WC predicts that ScAlN2 (space group I41/amd) has a calculated energy band gap of 0.89 eV.
PBE predicts that orthorhombic IrAuAg2 (space group Pmm2, #25) (remark: doubtful) has an average Fermi velocity of 4.047 10⁵ m/s.
WC gives rhombohedral AuAg2PdIn (space group R3m, #160) (remark: doubtful: it includes the strain energy of another functional's geometry) a formation energy per atom of -0.06 eV per atom.
As measured, unstrained TlGaTe2 (I4/mcm) has a band gap of 0.84 eV (thermal gap from electrical transport). PBE gives tetragonal TlGaTe2 (space group I4/mcm, #140) (uniaxially strained by -4.5% along [001]) a calculated energy band gap of 0.35 eV.
PET-OMat-S+D3(BJ) (machine-learned potential) gives tetragonal Sc4InN5 (space group I4/m, #87) (+2% isotropic strain within the (001) plane) a strain energy E_s of 11.04 meV per atom and an average in-plane stress (tensile positive) of 7.249 GPa.
optB88-vdW gives trigonal InGaNAs (space group P3m1, #156) an average volume per atom of 20.1 A^3/atom.
PBE+D3(BJ) gives tetragonal Ga5Te3S2 (space group I4/mmm, #139) (at 4 gigapascals) an average volume per atom of 20.9 A^3/atom.
LDA predicts that monoclinic W3MoS2Te6 (space group Pm, #6) (uniaxially strained by -3.6% along [100]) has a D(E) averaged from about 0.4 eV below to about 0.4 eV above E_F of 0.265 states/eV per atom.
r2SCAN+rVV10 gives monoclinic In6PAs2Sb3 (space group Cm, #8) (remark: doubtful: it includes the strain energy of another functional's geometry) a formation energy per atom of -0.06 eV per atom.
LDA predicts that monoclinic TaSnSe4 (space group P2/m, #10) has a D(E) averaged from about 0.2 eV below to about 0.2 eV above E_F of 0.435 states/eV per atom.
PET-MAD-S 1.6 (machine-learned potential) predicts that rhombohedral SnSi7C8 (space group R3m, #160) ([11-20]–[1-100] shear strain: +2.25%) has a strain energy E_s of 2.907 meV per atom and a shearing stress of 3.813 GPa.
MACE-MPA-0 (machine-learned potential) gives monoclinic SbP4TaO10 (space group Pc, #7) (-1% isotropic strain within the (010) plane) an average volume per atom of 15.1 A^3/atom.
PBEsol predicts that monoclinic Ga4PAs2Sb (space group Cm, #8) has a unit-cell parameter a of 13.41 angstrom, a lattice constant b of 4.045 angstrom, a c of 7.005 angstrom, a ρ_calc of 5.161 g/cm^3, an average nearest-neighbor distance of 2.428 angstrom and a conventional-cell β of 100.1 deg.
HSE06@PBE gives LiAsO3 (space group R-3c) (+1.5% biaxial strain in the (0001) plane) a calculated energy band gap of 4.22 eV.
r2SCAN+rVV10 predicts that monoclinic HfZrS4 (space group P2/m, #10) (-2% isotropic strain within the (100) plane) (remark: doubtful) has an electron band mass of 0.49 m0.
PBEsol gives rhombohedral Ru4GeSi3 (space group R3, #146) a shear modulus (VRH average) of 105.2 GPa, a Hill-averaged Young's modulus of 272.3 GPa, a c11 of 380.2 GPa, a c12 of 153.2 GPa and a c13 of 130.2 GPa.